According to PBEsol, the (100) Ag1 I1 O4 surface (space group #121) (5.2-Å-thick slab) has an ionisation energy of 7.0 eV.
According to PBEsol, the (0001) surface of C40 NbSi2 (space group P6222) (6.6 Å film) has a surface energy γ of 2.5 J/m^2.
According to HSE06@PBE, the (100) Ge2 Si1 surface (space group #12) (H-terminated 5.9 Å slab) has an electron affinity χ of 2.8 eV.
According to PBE, ordered PdGe₀.₅Si₀.₅ (space group #123) has a theoretical energy gap of 0.0 eV.
At the HSE06 level, a (110) film of EuO (about 9 Å thick) (remark: doubtful: this k-mesh is coarse for a metal) shows an electron work function of 2.2 eV.
At the PBE level, gallium(III) antimonide (GaSb) shows an arithmetic mean of the Voigt and Reuss shear moduli of 28.82 GPa, a polycrystalline Young's modulus (Hill) of 71.29 GPa, an elastic stiffness c11 of 72.92 GPa, an elastic stiffness c12 of 31.27 GPa, an elastic stiffness c44 of 35.83 GPa and a Poisson's ratio (Voigt–Reuss–Hill average) of 0.237. In experiments on it, the shear modulus is 35.4 GPa (zincblende, isotropic polycrystal average), the Young's modulus is 76 GPa (cubic, 298 K), the C11 is 88.5 GPa (cubic, 298 K), the C12 is 40.37 GPa, the C44 is 43.2 GPa (300 K) and the Poisson's ratio is 0.31 (zincblende).
At the LDA level, the (11-20) ordered Zr₀.₅Ti₀.₅N surface (space group #166) (7.7-Å-thick slab) shows an electron work function of 3.1 eV.
At the MACE-MPA-0+D3(BJ) (machine-learned potential) level, Al2 N4 Sc1 Y1 (space group #166) shows an elastic stiffness c44 of 134.6 GPa.
At the PBEsol level, a neutral missing oxygen atom (6-fold site) in tetragonal strontium titanium trioxide (space group #140) (40-site supercell) shows an avg. 1NN radial relaxation around the defect (+ outward, − inward) of 0.141 Å and a largest displacement of a host atom of 0.170 Å.
According to r2SCAN, H8 Hf1 Ti1 V4 (space group #82) has a N(E) within ~0.4 eV of E_F of 0.464 states/eV per atom and an E_mix (ref. HfV₂H₄ and TiV₂H₄, both I41/a) of 1.448 meV atom⁻¹.
According to LDA, titanium monosilicide (TiSi) (space group #65) has a volume per atom of 14 Å³ per atom.
At the PBE level, the (010) Si5 Sn1 surface (space group #44) (H-terminated 5.9 Å slab) (remark: doubtful: it includes the strain energy of another functional's geometry) shows an E_surf with the bulk solid and H₂ molecules as reference states of 0.142 J/m^2.
According to PBE+D3(BJ), a two-dimensional (2D) nanosheet of Ge1 I2 Y2 (space group #166) (3 ML) has an ionisation energy of 4.5 eV.
At the PET-MAD-S 1.6 (machine-learned potential) level, the (110) surface of CsKSiF6 (space group F-43m) (12.1 Å film) shows a surface energy γ of 0.2 J/m^2.
At the r2SCAN level, a neutral missing barium atom (8-fold site) in Ba3 Ge1 O5 (space group #140) (36-atom supercell, referenced to the pure elements) (remark: doubtful: it includes the strain energy of another functional's geometry) shows a defect formation enthalpy ΔH_f of 7.3 eV.
At the PBE level, the (001) C1 N2 Ti3 surface (space group #71) (18.0-Å-thick slab) shows a N(E) within ~0.2 eV of E_F of 0.363 states/eV per atom.
At the PBEsol level, the (100) Cu3 In1 O2 surface (space group #3) (4.6-Å-thick slab) shows a theoretical energy gap of 0.9 eV.
At the GLLB-SC level, α-SnSe (space group Pnma) shows an electron effective mass m* of 0.17 m₀.
At the LDA level, the (11-20) Al1 In2 Sb3 surface (space group #156) (4.5-Å-thick slab) shows a surface energy γ of 0.5 J/m^2.
At the PBEsol level, a thin (0001)-oriented layer of Fe3 Sn1 (about 8 Å thick, with silicon in place of the outermost tin) shows a total magnetic moment per atom of 1.7 μ_B/atom.
At the MACE-MPA-0 (machine-learned potential) level, Ge1 O8 Si2 Sn1 (space group #71) shows an aggregate shear-wave velocity V_S of 5.049 km s⁻¹ and a Θ_D (elastic) of 786.4 K.
At the GLLB-SC level, ordered Hf₀.₅Zr₀.₅Cl₄ (space group #3) (remark: doubtful) shows a directional harmonic mean hole mass ⟨1/m_h*⟩⁻¹ of 2.072 m₀.
According to optB88-vdW, the (100) orthorhombic strontium zirconium trioxide surface (space group #62) (5.8-Å-thick slab) (remark: doubtful: it includes the strain energy of another functional's geometry) has a surface energy γ of 1.4 J/m^2.
At the PBEsol level, a neutral missing sodium atom in ilmenite-type sodium metaniobate (space group #148) (40-site supercell) shows a total magnetization of the cell of 0.999 μB and a highest spin moment of any atom of 0.088 μB.
At the LAK level, the (110) surface of NbNO (space group I41md) (7.0 Å film) shows an electron affinity χ of 4.4 eV.
According to PBE, the (11-20) surface of InGaAsSb (space group R3m) (8.6 Å film) has an electron affinity χ of 3.9 eV.
According to PBEsol+D3, a neutral fluorine interstitial defect in Cl8 Li6 Zn1 (space group #225) (30-atom supercell, referenced to the pure elements) (remark: doubtful: it includes the strain energy of another functional's geometry) has a defect formation enthalpy ΔH_f of -0.4 eV.
At the SevenNet-l3i5 (machine-learned potential) level, C1 Si1 Sn1 Ti1 (space group #156) shows a volume per atom of 19 Å³ per atom.
According to PBE+D3(BJ), a substitutional magnesium impurity at the bismuth site (next to 1 Se and 5 Te) in Bi1 Sb1 Se1 Te2 (space group #1) (1 out of 6) has a unit-cell edge length a of 4.210 Å, a b of 7.298 Å, a lattice constant c of 10.20 Å, an average nearest-neighbor distance at the 6-coordinate dopant site of 2.941 Å and a change in average atomic volume of -2.154 %.
According to PBEsol, the (11-20) N2 Ta1 W1 surface (space group #156) (6.1-Å-thick slab) has an ionisation energy of 4.0 eV.
According to AM05, the (010) Cd2 Hg1 Mg1 Se4 surface (space group #8) (6.4-Å-thick slab) has a surface energy γ of 0.3 J/m^2.
According to LAK, Hf3 O6 Sr1 (space group #160) has a N(E) within ~0.4 eV of E_F of 0.324 states/eV per atom.